{"compound": "Ag2CdS3SeSi", "space_group": "Cm, #8", "method": "HSE", "calculated least direct gap [eV]": 2.00}
{"compound": "pyrochlore Ca2O7Ru2", "method": "r²SCAN", "volume [Å³ per atom]": 12.1}
{"compound": "Fe", "space_group": "P63/mmc", "method": "r²SCAN", "volume [Å³ per atom]": 12.2, "measured": "Fe (Im-3m): volume = 11.64 Å³/atom (10 K, diffraction)"}
{"compound": "KO10V4", "space_group": "Pma2, #28", "method": "r2SCAN+U", "density [g/cm³]": 3.09, "energy above competing phases [meV/atom]": 26}
{"compound": "Ag3Bi3GaSc", "space_group": "P3m1, #156", "method": "r2SCAN+rVV10", "volume [Å³ per atom]": 24.0}
{"compound": "CuMo2PtS6", "space_group": "P3m1, #156", "method": "r2SCAN+rVV10", "formation energy [eV per atom]": -0.70}
{"compound": "Ti4Fe3Zn5", "space_group": "P-6m2", "method": "GGA-PBEsol", "bulk modulus [GPa]": 140}
{"compound": "BiF3OPb", "space_group": "P4/nmm, #129", "method": "HSE", "calculated band gap [eV]": 4.28}
{"compound": "Co3Ge2Sc3Sn", "space_group": "P-62m, #189", "method": "r²SCAN", "formation energy [eV per atom]": -0.56}
{"compound": "LuMnC2", "space_group": "P63/mmc", "method": "GGA-PBEsol", "formation energy [eV per atom]": -0.30}
{"compound": "Au2GeTa2", "space_group": "P1, #1", "method": "r²SCAN", "density [g/cm³]": 15.90, "energy above competing phases [meV/atom]": 78, "cohesive energy [eV/atom]": 5.49, "states at Fermi level [per eV per atom]": 0.39}
{"compound": "GaLaMn", "space_group": "P4/nmm, #129", "method": "r²SCAN", "volume [Å³ per atom]": 23.6}